Computed values

- calcium strontium bromide (Ca$_2$SrBr$_6$) (P$\bar{6}$2m): PBEsol average volume per atom 27.3 Å³/atom
- ordered Sr$_{0.5}$Ca$_{0.5}$Cd (Fm$\bar{3}$m): PBEsol electrical resistivity at 300 K 18.2 micro-ohm cm
- palladium nickel germanide (PdNi$_2$Ge$_4$) (R$\bar{3}$m), +1.5% biaxial strain in the (0001) plane: r2SCAN density of states within about 0.2 eV of the Fermi energy 0.320 states/eV per atom, E(ε) − E(0) 5.557 meV atom⁻¹, avg. in-plane stress (+ = tension) 3.817 GPa
- Al$_3$PSb$_2$ (I$\bar{4}$m2): HSE06 computed minimum direct band gap 1.475 eV
- intermetallic SrLaPd$_6$Au$_4$ (Immm): HISS computed band gap E$_g$ 0.00 eV
- rocksalt SnTe (Fm$\bar{3}$m), -2.25% uniaxial strain along [001]: vdW-DF3-opt1 average volume per atom 30.9 Å³/atom [measured: unstrained SnTe (Fm-3m): volume = 31.11 Å³/atom (diffraction)]
- calcium copper silver silicide (CaCuAgSi$_2$) (I$\bar{4}$m2): N12 density of states within about 0.2 eV of the Fermi energy 0.272 states/eV per atom
- FeMn2CoAl2 (I4/mmm): MACE-MPA-0 (machine-learned potential) enthalpy of formation -0.23 eV/atom
- Cl$_2$Se$_2$Th (C2/m), +3% biaxial strain in the (001) plane: MACE-MPA-0+D3(BJ) (machine-learned potential) softest optical mode frequency at q = 0 (negative if unstable) 48.25 cm⁻¹
- MgPtZn (Amm2): PET-MAD-S 1.6 (machine-learned potential) average volume per atom 15.2 Å³/atom
- PbSeTe$_2$Zn$_2$ (Cm): MS2 hole effective mass m$_h$* harmonically averaged over directions 0.402 m0
- CdGeLi$_2$Se$_2$Te$_2$ (Fmm2), -1% biaxial strain in the (010) plane: r2SCAN softest optical mode frequency at q = 0 (negative if unstable) 42.94 cm⁻¹